DFT results

According to DFT (LDA), As2SO6 (C2/c) has a hole effective mass (harmonic mean over directions) of 1.421 mₑ.
According to PET-MAD-S 1.6 (machine-learned potential), Al2MgGeN4 (I-4) has a volume of 11.0 A^3/atom.
In experiments on In2O3 (cubic bixbyite, Ia-3) at ambient pressure, the highest zone-centre phonon is 628 cm⁻¹ (powder, 300 K, Raman scattering). At the DFT-r2SCAN level, In2O3 (P63/mmc) (at 2 GPa) (remark: without LO-TO splitting) shows a top zone-centre optical mode of 626 cm⁻¹.
At the DFT-PBEsol level, Ir3Pt (Cmmm) shows a volume of 14.3 A^3/atom.
According to DFT-HSE06, NbYP2 (R-3m) has a calculated band gap of 0.00 eV.
At the HSE12s level, Cd2Hg2SSe2Te (Amm2) shows a calculated lowest direct band-gap energy E_dir of 0.310 eV.
According to MACE-MPA-0 (machine-learned potential), full-Heusler Pd2LiSi has a lowest Γ-point phonon frequency excluding acoustic modes (imaginary reported as negative) of 129.3 cm⁻¹.
At the PET-OMAD-S (machine-learned potential) level, Al6CuRh (Fm-3m) shows a volume of 14.4 A^3/atom.
At the PET-MAD-S 1.6+D3(BJ) (machine-learned potential) level, LaSc2H3At6 (Cm) shows a lowest Γ-point phonon frequency excluding acoustic modes (imaginary reported as negative) of 47.13 cm⁻¹.
At the PET-MAD-S 1.6 (machine-learned potential) level, Sc4Ba3O9 (R-3) shows a volume of 14.4 A^3/atom.
At the DFT (LDA) level, AuLaMgP2 (P3m1) shows a formation energy of -0.97 eV atom⁻¹.
At the GLLB-SC level, ZnCd2PbSe4 (Pm) shows an electron effective mass m* of 0.26 mₑ.
At the DFT-HSE06 level, SnTi2 (P-62m) shows a calculated band gap of 0.00 eV.
According to r2SCAN50, tetragonal zircon BiVO4 (I41/amd) (+3% uniaxial strain along [001]) has a calculated lowest direct band-gap energy E_dir of 6.599 eV.
According to TPSS, Ga4Pt2ScSr (Amm2) has a calculated band gap of 0.00 eV.
According to HISS+SOC, LiCa2O2Br (R-3m) has a calculated lowest direct band-gap energy E_dir of 5.040 eV.
As measured, AlNi2V (Fm-3m) has a band gap of 0 eV (Heusler, a metal, no gap). At the rSCAN level, AlNi2V (Fm-3m) shows a calculated band gap of 0.00 eV.
According to DFT-PBEsol, Cd4Zn3S6Se (R3m) (+1% biaxial strain in the (0001) plane) has a lowest Γ-point phonon frequency excluding acoustic modes (imaginary reported as negative) of 24.76 cm⁻¹.
According to DFT-HSE06, cubic Sr2Si has a calculated band gap of 0.78 eV.
According to DFT (LDA), InMgNO (Pmc21) has an electron effective mass m* of 0.14 mₑ.
At the r2SCAN+rVV10 level, Cu5Co (C2/m) shows a density of states within about 0.4 eV of the Fermi energy of 0.386 states/eV per atom, a spin polarisation near the Fermi level of -28.01 % and a maximum local spin moment of 1.881 μ_B.
In the lab, unstrained PbSe (Fm-3m) shows a volume of 28.71 Å³/atom (diffraction). At the PET-OMAD-S (machine-learned potential) level, clausthalite (PbSe) (-1.2% uniaxial strain along [111]) shows a volume of 28.4 A^3/atom.
At the rev-vdW-DF2 level, Sb2S2Te (R3m) shows an electron effective mass m* of 0.41 mₑ.
As measured, CaZnSn (P63mc) at ambient pressure has a volume of 23.86 Å³/atom (diffraction). At the DFT-HSE06 level, CaZnSn (P63mc) (at 0.5 GPa) shows a volume of 23.7 A^3/atom.